trigonal ordered GaP0.5Sb0.5 in P3m1 by r2SCAN -> volume 24 Å^3/atom
tetragonal SrCo2As2 (strontium cobalt arsenide) in I4/mmm by PBEsol -> volume 17 Å^3/atom
rhombohedral CdScInO4 (cadmium scandium indium oxide) in R3m by SevenNet-l3i5 (machine-learned potential) -> volume 14 Å^3/atom
rhombohedral CsKH6SnO6 in R3 by LDA -> volume 11 Å^3/atom
W3Mo2 in Fmmm by PBEsol -> volume 16 Å^3/atom
bcc Au by AM05 -> volume 17 Å^3/atom [measured: Au (Fm-3m): volume = 16.96 Å³/atom (diffraction)]
Ba2YTaO6 in Fm-3m by MACE-MPA-0+D3(BJ) (machine-learned potential) -> volume 15 Å^3/atom
1T-TiSe2 by rev-vdW-DF2 -> volume 21 Å^3/atom [measured: volume = 21.80 Å³/atom (diffraction)]
tetragonal CeAgSb2 (cerium silver antimonide) in P4/nmm by PBEsol -> volume 24 Å^3/atom [measured: volume = 25.53 Å³/atom (diffraction)]
orthorhombic ordered Na0.5Li0.5AgCl2 in Pmm2 by PBEsol -> volume 20 Å^3/atom
La2Hf2O7 pyrochlore by PBEsol -> volume 14 Å^3/atom
orthorhombic CaPbHf2O6 (calcium lead hafnium oxide) in Pmm2 by PBEsol -> volume 14 Å^3/atom
monoclinic ordered In0.4Al0.2Ga0.4As0.8Sb0.2 in Cm by PET-OMAD-S (machine-learned potential) -> volume 26 Å^3/atom
rutile SnO2 in P42/mnm by LDA -> volume 12 Å^3/atom [measured: volume = 11.92 Å³/atom (diffraction)]
ZrTa2C3 in P-3m1 by PET-OMat-S (machine-learned potential) -> volume 12 Å^3/atom
hexagonal BAs in P6_3/mmc by rev-vdW-DF2 -> volume 18 Å^3/atom [measured: BAs (F-43m): volume = 13.63 Å³/atom (diffraction)]
inverse perovskite Ca3SnO by SevenNet-l3i5 (machine-learned potential) -> volume 23 Å^3/atom [measured: volume = 22.59 Å³/atom (diffraction)]
trigonal NiCuAl3 intermetallic in P3m1 by EAM (force field) -> volume 16 Å^3/atom
BiP in R3m by PBEsol -> volume 25 Å^3/atom
orthorhombic ordered Ge0.8Si0.2 in Imm2 by r2SCAN -> volume 22 Å^3/atom
WN2 in P-6m2 by PET-OMat-S (machine-learned potential) -> volume 10 Å^3/atom [measured: WN2 (R-3m): volume = 13.18 Å³/atom (diffraction)]
AlSi2TaO8 in I-4m2 by SevenNet-0 (machine-learned potential) -> volume 10 Å^3/atom
hexagonal TiO2 (titanium oxide) in P6_3/mmc by PET-MAD-S 1.6 (machine-learned potential) -> volume 24 Å^3/atom [measured: TiO2 (P42/mnm): volume = 10.41 Å³/atom (diffraction)]
monoclinic Al3Ga3As2P4 in Cm by PET-MAD-S 1.6 (machine-learned potential) -> volume 21 Å^3/atom